Calculated properties

Crystal, Symmetry, Case, Theory, Remark, Result, measured
B3 zinc(II) oxide, -, -, DFT-r2SCAN, -, cv at 298 K 0.489 J/(g K), -
ZnV2O6, Pbcn, holes, r2SCAN with spin–orbit coupling, -, maximum S²σ/τ at 300 K 23 ×10¹⁰ W/(m K² s); maximum S²σ/τ at 600 K 27 ×10¹⁰ W/(m K² s); maximum S²σ/τ at 900 K 27 ×10¹⁰ W/(m K² s), -
AlGaSbAs, "R3m, No. 160", -, r2SCAN with spin–orbit coupling, "The undoped crystal's own electrons and holes change the coefficient by 10 μV/K or more up to 10¹⁹ per cm³ at 300 K, up to 10¹⁹ at 600 K and up to 10²⁰ at 900 K, and the second set's often at heavier doping and lower temperature too. Those values, of which some even have their sign reversed, hang on the gap, and on giving electrons and holes the same relaxation time. r2SCAN usually makes a gap too narrow. HSE06 gives these bands a gap of 0.04 eV", "undoped a-axis Seebeck coefficient at 300 K -27 μV/K; undoped a-axis Seebeck coefficient at 600 K -32 μV/K; undoped a-axis Seebeck coefficient at 900 K -36 μV/K; Sc (undoped, 300 K) -10 μV/K; Sc (undoped, 600 K) -46 μV/K; Sc (undoped, 900 K) -43 μV/K", -
CrNiF6, "R-3, No. 148", -, r2SCAN+U, -, cv at 298 K 0.715 J/(g K), -
Sn2Ag3Si3P6, "I-43m, No. 217", "P 2p core level, reference: CoP, in space group 62", DFT-r2SCAN, -, VBM-referenced binding energy (BE) 129.09 eV; XPS binding energy shift -0.41 eV; initial-state shift -0.69 eV; final-state screening contribution to the chemical shift 0.28 eV, -
CrCa2SbO6, "P21/c, No. 14", temperature: 600 K, r2SCAN+U, -, a-axis lattice thermal conductivity 4.0 W m-1 K-1; phonon thermal conductivity along b 3.9 W m-1 K-1; κ_lat (c axis) 4.1 W m-1 K-1, -
ZrOSe, "P213, No. 198", free carriers (electrons), HSE06 with spin–orbit coupling, -, maximum S²σ/τ at 300 K 19 ×10¹⁰ W/(m K² s); maximum S²σ/τ at 600 K 41 ×10¹⁰ W/(m K² s); maximum S²σ/τ at 900 K 52 ×10¹⁰ W/(m K² s), -
SnSbBS4, "P21, No. 4", -, r2SCAN+rVV10, -, formation energy relative to the convex hull 0.0 meV/atom; atomisation energy per atom 4.01 eV atom⁻¹; density 3.85 g cm⁻³; ΔEf with SOC -0.453 eV atom⁻¹, -
MgCdS2, P3m1, -, DFT-r2SCAN, -, mean on-site interatomic force constant (IFC) for Mg 104 N/m; mean on-site interatomic force constant (IFC) for Cd 101 N/m; mean on-site interatomic force constant (IFC) for S 125 N/m, -
yttrium metaphosphate (YP3O9), "Cc, No. 9", free carriers (electrons), HSE06 with spin–orbit coupling, -, thermopower S with 1e+18 carriers/cm³ at 600 K -507 μV/K; thermopower S with 1e+19 carriers/cm³ at 600 K -311 μV/K; thermopower S with 1e+20 carriers/cm³ at 600 K -134 μV/K, -
gamma-TeO2, P212121, -, DFT-r2SCAN, -, wavenumber of the highest-lying longitudinal polar phonon 818 cm⁻¹, -
niobium subcarbide (Nb2C), "P-3m1, No. 164", temperature: 300 K, DFT-r2SCAN, "metallic, and in good metals electrons carry most of the heat; the lattice part leaves out scattering by electrons, so may be too high", "κe (Wiedemann–Franz, 300 K) 32 W m-1 K-1; phonon thermal conductivity 170 W m-1 K-1; isotopically pure κph 170 W m-1 K-1; phonon thermal conductivity for a grain size of 100 nm 55 W m-1 K-1; lattice thermal diffusivity 74 mm²/s; volumetric heat capacity at constant volume 2.32 MJ/(m³ K); Cv-weighted anharmonic phonon linewidth as % of frequency 0.11", "Nb2C (hcp, P63/mmc): thermal conductivity = 17 W/(m K) (296 K)"
Ba2LuBiO6, R-3, -, DFT-r2SCAN, without LO-TO splitting, highest Γ-point phonon frequency 687 cm⁻¹, -
ZnCd3Te4, "P-43m, No. 215", -, r2SCAN with spin–orbit coupling, -, thermoelectric power of the undoped crystal at 600 K with density-of-states scattering -888 μV/K; thermoelectric power of the undoped crystal at 900 K with density-of-states scattering -589 μV/K, -
Y2HfO5, Cmcm, -, DFT-r2SCAN, -, formation energy relative to the convex hull 50 meV/atom; atomisation energy per atom 7.43 eV atom⁻¹; density 5.84 g cm⁻³; ΔEf with SOC -3.823 eV atom⁻¹, -
HfScAgS4, "Imma, No. 74", -, r2SCAN with spin–orbit coupling, "The undoped crystal's own electrons and holes change the coefficient by 10 μV/K or more up to 10¹⁸ per cm³ at 900 K, and the second set's often at heavier doping and lower temperature too. Those values hang on the gap, and on giving electrons and holes the same relaxation time. r2SCAN usually makes a gap too narrow. HSE06 gives these bands a gap of 1.55 eV", undoped electrical conductivity over relaxation time at 600 K 0.00034 ×10¹⁸ per Ω m s; undoped electrical conductivity over relaxation time at 900 K 0.017 ×10¹⁸ per Ω m s, -
PZT 20/80 (Pb5ZrTi4O15), "Cmm2, No. 35", -, DFT-HSE06, -, clamped-ion dielectric permittivity ε(∞) 5.51; n 2.35; birefringence 0.044; normal-incidence reflectance below the band gap 0.162; electronic polarizability volume 48.0 Å³ per formula unit, "PbZr0.2Ti0.8O3 (alloy, P4mm): refractive index = 2.607 (film, at 633 nm, prism coupling)"
US2O9, P-1, -, DFT-r2SCAN, -, clamped-ion dielectric permittivity ε(∞) 2.82; ε_ion 3.64; n 1.68; birefringence 0.089; normal-incidence reflectance below the band gap 0.064; electronic polarizability volume 15.5 Å³ per formula unit, -
Cu2MnInS4, I-42m, -, DFT-r2SCAN, without LO-TO splitting, highest Γ-point phonon frequency 339 cm⁻¹, -
Cr3AlMg2S8, "R-3m, No. 166", -, DFT-r2SCAN, without LO-TO splitting, highest Γ-point phonon frequency 394 cm⁻¹, -
Mg3Rb4H10, "Cmce, No. 64", -, DFT-r2SCAN, -, strongest IR peak position 723 cm⁻¹; intensity of the strongest IR band 4020 km/mol; total intensity of the IR-active modes 25816 km/mol; wavenumber of the highest-lying longitudinal polar phonon 1392 cm⁻¹, -
CrCsF4, "P-62m, No. 189", -, r2SCAN+U, -, Cr–F nearest-neighbor distance 1.86 Å; Cs–F nearest-neighbor distance 3.13 Å, -
Mo5Cu4O17, "P-1, No. 2", free carriers (electrons), HSE06 with spin–orbit coupling, "The electrons are so heavy that they may hop rather than move in bands, which the calculation assumes", thermopower S with 1e+18 carriers/cm³ at 300 K -669 μV/K; thermopower S with 1e+19 carriers/cm³ at 300 K -470 μV/K; thermopower S with 1e+20 carriers/cm³ at 300 K -273 μV/K; thermopower S with 1e+21 carriers/cm³ at 300 K -82 μV/K, -
nickel tetrachloroaluminate (NiAl2Cl8), "C2/c, No. 15", -, r2SCAN+U+rVV10, -, magnetization M 0.0 μ_B/atom, -